DFT results

GGA-PBEsol run on In₃Cu₅O₄ (No. 12), at 10 GPa finished: DOS within ~0.4 eV of E_F = 0.221 states/eV per atom
r²SCAN run on manganese monoantimonide (No. 194), started as Pnma finished: DOS within ~0.4 eV of E_F = 0.421 states/eV per atom, spin polarisation near the Fermi level = 5.21 %, largest single-site spin moment (m_max) = 3.462 μ_B [expt.: ordered moment = 3.3 μB (powder, for Mn, 293 K, form factor extrapolated to H = 0, neutron diffraction)]
r2SCAN+rVV10 run on LaAl2B (P6222) finished: DOS within ~0.4 eV of E_F = 0.441 states/eV per atom
GFN1-xTB (tight binding) run on Mo3VSe8 (Pmm2), +3% shear strain between [001] and [010] (remark: doubtful: it relaxed to a cell whose proportions differ from the given one's by over 8%) finished: DOS within ~0.4 eV of E_F = 0.529 states/eV per atom, strain energy = -0.071 meV atom⁻¹, stress in shear = -0.027 GPa
GGA-PBE run on hexagonal iron monogermanide (No. 191), spins alternating (0001) planes finished: DOS within ~0.4 eV of E_F = 0.771 states/eV per atom, largest single-site spin moment (m_max) = 1.412 μ_B [expt.: FeGe (P6/mmm): ordered moment = 1.6 μB (single crystal, for Fe, 4.2 K, single-crystal neutron diffraction)]
MS2 run on TiMoN2 (P-6), +2% uniaxial strain along [11-20], other dimensions held (remark: doubtful) finished: DOS within ~0.4 eV of E_F = 0.214 states/eV per atom
GGA-PBE run on In₂CO (No. 166) (remark: doubtful) finished: DOS within ~0.4 eV of E_F = 0.174 states/eV per atom
r²SCAN run on Mo₄Cr₂CN₅ (No. 156) finished: DOS within ~0.4 eV of E_F = 0.522 states/eV per atom
GGA-PBEsol run on MgMn2Se4 (Fd-3m) (remark: doubtful) finished: DOS within ~0.4 eV of E_F = 0.803 states/eV per atom, spin polarisation near the Fermi level = -49.36 %
GGA-PBE run on rutile vanadium(IV) oxide (No. 136), no spin finished: DOS within ~0.4 eV of E_F = 0.753 states/eV per atom
PBE+D3(BJ) run on ordered VS₁.₅Se₀.₅ (No. 187), P-6m2 order with 20% unlike pairs finished: DOS within ~0.4 eV of E_F = 0.503 states/eV per atom, spin polarisation near the Fermi level = -14.61 %, largest single-site spin moment (m_max) = 0.767 μ_B, energy relative to the P3m1 ordering = 0.192 meV atom⁻¹
LDA run on Mo4S2Se3Te3 (Pm), +1.5% uniaxial strain along [100], other dimensions held finished: DOS within ~0.4 eV of E_F = 0.391 states/eV per atom